DFT results

formula; symmetry; theory; energy of formation [eV/atom]; observed
monoclinic NaAgAu2Hf2O6; C2/m; DFT (r2SCAN); -2.16; -
trigonal Ag2Pt3TiSe6; P-3m1; r²SCAN+rVV10; -0.55; -
Cs2Ti9Pb5Bi6; R3m; r²SCAN+rVV10; -0.29; -
tetragonal CsAlTa8SiTe8; P4; r²SCAN+rVV10; -0.60; -
cubic ScCo2Al; Fm-3m; DFT (r2SCAN); -0.42; -
hexagonal Sc5Al3; P6_3/mcm; DFT (PBEsol); -0.30; -
rhombohedral Zn6Al10B; R-3m; DFT (r2SCAN); 0.02; -
trigonal Pd12GaTe20Cl3; P-3m1; r²SCAN+rVV10; -0.42; -
CsV7O16; P-4; DFT (r2SCAN); -2.55; -
orthorhombic CaPtAl; Pnma; DFT (r2SCAN); -1.03; -
SrNdAlGeO6; C2/c; DFT (r2SCAN); -3.03; -
orthorhombic NiPt; Pmma; DFT (r2SCAN); -0.09; NiPt (P4/mmm): formation enthalpy = -19 kJ/mol (298 K, calorimetry)
triclinic Bi12HfO20; P1; DFT (r2SCAN); -1.46; -
tetragonal TaMnCo2Sb2; P-4m2; DFT (r2SCAN); -0.26; -
triclinic CaLa4CeNb6O24; P-1; DFT (r2SCAN); -3.36; -
HfTi4N4; C2/c; DFT (r2SCAN); -1.77; -
CsLi11TaSb3S16; P-1; r²SCAN+rVV10; -1.07; -
tetragonal CsRh4Al2Si2; P4/mmm; DFT (r2SCAN); -0.72; -
Ir2Ga2Ge; Pbcn; DFT (r2SCAN); -0.45; -
monoclinic Ba18BiV11O48; Cm; DFT (r2SCAN); -3.04; -
La4Si3; I-43d; r²SCAN+rVV10; -0.76; -
monoclinic Mg4BeGa4; C2/m; DFT (r2SCAN); -0.11; -
cubic Ta6NiRh; Pm-3; DFT (r2SCAN); -0.22; -
rhombohedral Sr2CuSi; R3m; r²SCAN+rVV10; -0.34; -
hexagonal Sc2N; P6_3/mmc; DFT (r2SCAN); -1.38; -
cubic K6CaHg4Se4; P-43m; r²SCAN+rVV10; -0.97; -
rhombohedral In4Ga3O9(AsO4); R3; r²SCAN+rVV10; -1.80; -
rhombohedral RbBa3TaO6; R-3c; DFT (r2SCAN); -2.89; -
orthorhombic MoNF; Pmma; DFT (r2SCAN); -1.33; -
rhombohedral InSiS3; R-3; r²SCAN+rVV10; -0.74; -
monoclinic ordered Mg0.25Zn0.75O; Cm; DFT (r2SCAN); -1.95; -
TiGeTe4; Cmc21; r²SCAN+D4; -0.43; -